When AlSCl (C2/m, monoclinic) is calculated with hybrid DFT (HSE06), the calculated least direct gap is 4.99 eV and the calculated band gap with spin-orbit coupling is 4.89 eV.

When Sr3Ge2N2 (P2_1/m, monoclinic) is calculated with DFT (r2SCAN), the plasma frequency is 2.29 eV, the rms Fermi velocity is 5.44 ×10⁵ m/s, the resistivity times mean free path is 50.9 ×10⁻¹⁶ Ω m², the lowest plasma frequency is 0.49 eV, the highest plasma frequency is 3.89 eV and the resistivity times mean free path along best axis is 17.7 ×10⁻¹⁶ Ω m².

When La2Y3Mg2 (Cmmm, orthorhombic) is calculated with DFT (r2SCAN), the field gradient Vzz (La) is -8.83 ×10²¹ V/m², the field gradient's asymmetry (La) is 1, the quadrupole coupling size (La) is 44.0 MHz, the highest NQR line (La) is 8.41 MHz, the field gradient Vzz (Mg) is 0.24 ×10²¹ V/m² and the field gradient's asymmetry (Mg) is 0.28.

When CaLa2Cu6 (P6/mmm, hexagonal) is calculated with DFT (r2SCAN), the shear modulus is 16.4 GPa, the Young's modulus is 45.5 GPa, the Poisson ratio is 0.39, the density is 6.36 g/cm³, the hydrostatic bulk modulus is 64.1 GPa and the universal anisotropy index is 0.28.

When C4H4N6S2 (C2/c, monoclinic) is calculated with r2SCAN+rVV10, the volume is 11.2 Å³ per atom. When it is measured, the volume is 11.82 Å³/atom (293 K, diffraction).

We ran r2SCAN+U on Ca2CoRhO6 (P-1) and found that its formation energy is -1.94 eV per atom.

We ran DFT (r2SCAN) on Mg4IrPtSn2 (P-6m2, hexagonal) and found that its states at the Fermi level per eV per atom of its element (Ir 5d) is 0.24, its states at the Fermi level per eV per atom of its element (Pt 5d) is 0.11, its states at the Fermi level per eV per atom of its element (Sn 5s) is 0.027 and its states at the Fermi level per eV per atom of its element (Sn 5p) is 0.27.

We ran DFT (r2SCAN) on Sc4SbAsTe2 (P2/m, monoclinic) and found that its reflectance (450 nm) is 33 %, its reflectance (550 nm) is 34 %, its reflectance (633 nm) is 33 % and its reflectance (650 nm) is 33 %.

We ran DFT (r2SCAN) on InPu2F8 (Cm, monoclinic) and found that its magnetic moment is 0.82 μB per atom.

We ran r2SCAN+rVV10 on Sn5Se5S (C2/m, monoclinic) (remark: metallic, and in good metals electrons carry most of the heat) and found that its bulk over shear modulus is 2.24, its longitudinal sound speed is 3.74 km/s, its transverse sound speed is 1.98 km/s, its mean sound speed is 2.21 km/s, its Debye temperature is 221 K and its minimum lattice thermal conductivity is 0.48 W/(m K).

We ran r2SCAN+rVV10 on K2MgHfSe4 (P2/m, monoclinic) and found that its quadrupole coupling size (Hf) is 1000 MHz and its highest NQR line (Hf) is 214 MHz.

We ran DFT (r2SCAN) on Sc4ZrCo5 (P4/mmm) and found that its permittivity at 633 nm (ε1) is 9.5 and its permittivity at 633 nm (ε2) is 15.

We ran r2SCAN+rVV10 on BiI2Cl (C2/m, monoclinic) and found that its energy above hull is 26 meV/atom, its cohesive energy is 2.42 eV/atom, its density is 5.14 g/cm³ and its formation energy with spin-orbit coupling is -0.640 eV/atom.

When Zn2As2O7 (C2/m) is calculated with DFT (r2SCAN), the hole mass (along b) is 0.91 m_e, the hole mass (at 15° from [101]) is 1.6 m_e and the hole mass (at 4° from [10−1]) is 7.2 m_e.

We ran DFT (r2SCAN) on Ba2IrPdIn4 (Amm2) and found that its formation energy is -0.59 eV per atom.

We ran hybrid DFT (HSE06) on TlAg3HfS4 (P-43m, cubic) and found that its calculated band gap is 2.96 eV.